Calculated properties

- PtHgPb (Imma): PET-OMat-S (machine-learned potential) (remark: without LO-TO splitting) highest optical phonon frequency at Γ 164 1/cm
- ZrPdSi2 (Pmn21), -1% strain applied along the [001] axis: PET-MAD-S 1.6 (machine-learned potential) atomic volume 15.5 Å3/atom
- AlBAsSb (R3m), (0001) biaxial strain, ε∥ = +1.5%, ε⊥ = 0: PW91 electronic density of states near the Fermi level (within about 0.2 eV) 0.136 states/eV per atom
- Si3Ge3N8 (P-6): HSE06@PBE calculated E_gap 4.80 eV
- NaCrO2 (C2/m): DFT-r2SCAN calculated E_gap 2.54 eV
- Sn4SSe3 (Pm), -1% uniaxial strain along [001]: HSEsol calculated minimum direct band gap 1.202 eV; vs measured: unstrained Sn4SSe3 (alloy, Pnma): band gap = 0.99 eV (77 K)
- ScInGa2O6 (R3): DFT-PBE calculated minimum direct band gap 3.010 eV
- Ga2AlP3 (Cc), +0.75% strain applied along the [001] axis: SevenNet-0 (machine-learned potential) atomic volume 20.9 Å3/atom
- PbGe (F-43m): DFT-PBE atomic volume 33.5 Å3/atom
- Ti5Ge3 (P63/mcm), (11-20)-plane biaxial strain: -3%: DFT-PBE (remark: doubtful: the average over energy may be far from the value at the Fermi level itself, and can even change the other way) electronic density of states near the Fermi level (within about 0.4 eV) 0.674 states/eV per atom
- W4S7Se (P3m1), -3% uniaxial strain along [11-20]: GFN1-xTB (tight binding) (remark: doubtful: it relaxed to a cell whose proportions differ from the given one's by over 8%) electron effective mass 1.07 m_0
- Sc2Ru3Cu3C2 (P-4m2): revPBE electronic density of states near the Fermi level (within about 0.2 eV) 0.337 states/eV per atom
- HfOs2 (P63/mmc), -0.75% uniaxial strain along [11-20]: DFT-r2SCAN electronic density of states near the Fermi level (within about 0.4 eV) 0.818 states/eV per atom, E_strain 0.949 meV/atom, uniaxial stress (tension positive) -2.385 GPa
- Al4AsSb3 (I-42m): DFT-PBEsol (remark: doubtful) static dielectric constant κ 13.1
- ZrRuN2 (P3m1), at p = 10 GPa: DFT-r2SCAN atomic volume 11.1 Å3/atom
- CoNi3Si8 (C2/m), -1% strain applied along the [010] axis: DFT (LDA) electronic density of states near the Fermi level (within about 0.4 eV) 0.196 states/eV per atom, E_strain 0.899 meV/atom, uniaxial stress (tension positive) -2.196 GPa